With rSCAN, we obtain for neutral hafnium on the titanium site (site 1 of 2) in Ti₃HfO₈ [#71] (36-atom simulation cell) a calculated widest band gap in the vicinity of the Fermi level of 2.425 eV and a calculated E_LUMO − E_HOMO of 2.425 eV.

Calculations on a neutral Sb-on-Br antisite in La5Sb3Br [P63/mcm] (36-atom cell, from the pure elements) with PET-OMat-S (machine-learned potential) yield an E_form of 1.4 eV.

Calculations on substitutional arsenic on the tellurium site in HgCd₂MgTe₄ [#82] (1 of 16 replaced) with LC-ωPBE (remark: doubtful) yield a calculated widest band gap in the vicinity of the Fermi level of 4.265 eV, a calculated E_LUMO − E_HOMO of 4.265 eV and a total magnetization of the cell of 1 Bohr magnetons.

Calculations on substitutional scandium on the titanium site in Al₄Cu₂Ti [#160] (1 of 4 replaced) with DFT-PBEsol yield a substitution energy E_sub of 0.4 eV.

With DFT-HSE06, we obtain for TiCsTe₂ [#15] a magnetic moment per atom of 0.2 Bohr magnetons per atom.

With EAM (force field), we obtain for cubic AlPt₃ an atomic volume of 15 A^3/atom.

With SCAN+rVV10, we obtain for substitutional bismuth on the aluminum site (site 3 of 3) in Al₅W [#182] (1 of 30 replaced) (remark: doubtful: it includes the strain energy of another functional's geometry) a substitution energy E_sub of 2.9 eV.

Calculations on the (100) Ca₂Sr₃Ba₄ surface [#12] (9.0 Å thin film) with DFT-r2SCAN yield a workfunction of 2.2 eV.

Calculations on a neutral gallium vacancy defect (5-fold site) in Ga₂ZnAuCa [#44] (25-atom simulation cell) with DFT-HSE06 yield a near-Fermi-level density of states (DOS, window half-width ≈ 0.4 eV) of 0.344 states/eV per atom.

Calculations on In substituting for Zn in SrCaZnPAs [Cmc21] (1 in 6) with DFT-r2SCAN yield a substitution energy E_sub of 1.3 eV.

With r2SCAN+D3(BJ), we obtain for VWMoSe₆ [#8] a near-Fermi-level density of states (DOS, window half-width ≈ 0.4 eV) of 0.172 states/eV per atom, an electron spin polarization in an energy window around EF of -35.06 %, a highest spin moment of any atom of 0.932 Bohr magnetons and a ΔE_mix vs. Cm Mo₂VSe₆ and Cm W₂VSe₆ of -11.88 meV atom⁻¹.

With PET-OMAD-S+D3(BJ) (machine-learned potential), we obtain for Ca₆LiNa₂N₃Te₃ [#12] a polycrystalline transverse sound velocity of 3.516 km/s and an elastic-constant Debye temperature TD of 425.1 K.

Calculations on substitutional lead on the indium site in InCuLa [#157] (1 of 9 replaced) with BEEF-vdW yield a near-Fermi-level density of states (DOS, window half-width ≈ 0.4 eV) of 0.725 states/eV per atom.

Calculations on NiCo₃Pd₂Fe₂Mn₄ [#107] with r2SCAN+rVV10 yield a near-Fermi-level density of states (DOS, window half-width ≈ 0.4 eV) of 0.432 states/eV per atom, an electron spin polarization in an energy window around EF of -35.05 % and a highest spin moment of any atom of 3.894 Bohr magnetons.

Calculations on the (100) Sn₂Au₃Pd₄ surface [#12] (8.4 Å thin film) with optPBE-vdW (remark: doubtful: it includes the strain energy of another functional's geometry) yield a specific surface energy of 1.1 J/m².

Calculations on the (101) surface of Nb2Co [I4/mcm] (3.8 Å film) with DFT-r2SCAN yield a workfunction of 4.0 eV.

With DFT-HSE06, we obtain for the (100) surface of HfZr2Cr2N5 [C2/m] (10.4 Å film) (remark: doubtful: it includes the strain energy of another functional's geometry) a specific surface energy of 1.7 J/m².

With DFT-r2SCAN, we obtain for the (110) surface of MgSn2 [C2/m] (9.2 Å film) (remark: doubtful: it includes the strain energy of another functional's geometry) a specific surface energy of 0.5 J/m².

Calculations on Pd₂MnO₆ [#162] with LDA+U yield a highest spin moment of any atom of 3.103 Bohr magnetons.

With DFT-r2SCAN, we obtain for the (110) Co₂NbMg surface [#225] (4.2 Å thin film) a mean nearest-neighbour (NN) spacing of 2.458 angstrom, a slab thickness between the outermost nuclei of 2.936 angstrom and a smallest interatomic separation of 2.366 angstrom.

Calculations on the (112̄0) Cd₃STe₂ surface [#156] (8.9 Å thin film) with DFT-r2SCAN yield an E_vac − E_CBM of 3.9 eV.

Calculations on the (010) surface of YWN3 [Ama2] (21.7 Å film) with DFT-PBEsol yield a calculated band gap of 1.2 eV.

With BLYP, we obtain for a (010) film of copper indium disulfide (CuInS₂) (with a thickness of about 8 Å, orientation given in the ordered crystal's own axes) an ionization energy of 4.9 eV.

Calculations on substitutional gold on the tin site in α-PbO2-type tin(IV) oxide [#60] (1 of 8 replaced) with DFT-r2SCAN (remark: doubtful) yield a calculated widest band gap in the vicinity of the Fermi level of 0.614 eV. As measured, SnO2 (Pbcn) has a band gap of 3.74 eV (film, optical transmission).